Computed values

Crystal, Symmetry, Case, experiment, Functional, Remark, Result
YGa₂N₃, No. 71, -, -, PBEsol, -, B0 190 GPa
tetragonal indium monotelluride, -, under 8 GPa, InTe (Fm-3m) at ambient pressure: volume 29.22 Å³/atom (diffraction), PBE, "doubtful: the k-mesh, or the interpolation on it, may be too coarse", cell volume per atom 26.4 Å³/atom
alpha-MgCl2, R-3m, -, -, r²SCAN+D4, -, B0 22 GPa
BeZnSTe, No. 8, "biaxial ε∥ = -1.6%, (001) plane", -, MACE-MPA-0 (machine-learned potential), -, strain energy 3.144 meV atom⁻¹; avg. in-plane stress (+ = tension) -1.501 GPa
Cd₃Ga₂SnO₈, No. 8, "biaxial ε∥ = -1.2%, (001) plane", -, LDA, -, strain energy 2.329 meV atom⁻¹; avg. in-plane stress (+ = tension) -2.374 GPa
Ba₂CaMoO₆, No. 225, "biaxial ε∥ = +1.5%, (001) plane", -, SCAN, -, average electron effective mass 0.93 m_e
CoNiSi4, P4/mmm, -1.5% uniaxial strain along [100], -, PBE, -, DOS within ~0.2 eV of EF 0.199 states/eV per atom; strain energy 1.831 meV atom⁻¹; uniaxial stress (tension positive) -2.774 GPa
ordered Zr₀.₂₅Ti₀.₇₅Si₀.₅Ge₀.₅, No. 25, under 4 GPa, -, PBE, -, cell volume per atom 15.9 Å³/atom
Ni₆GaSi, No. 123, -, -, optB88-vdW, -, DOS within ~0.2 eV of EF 0.920 states/eV per atom
trigonal selenium, No. 154, -, "bulk modulus 9.1 GPa (hexagonal, 298 K)", r²SCAN+D4, doubtful: it relaxed to a cell whose proportions differ from the given one's by over 8%, B0 18 GPa
Hf₂ZrGeS₈, No. 160, -, -, MACE-MPA-0 (machine-learned potential), -, cell volume per atom 19.3 Å³/atom
KCdSb, No. 129, "biaxial ε∥ = +1%, (001) plane", -, PBE, -, computed VBM–CBM gap 0.00 eV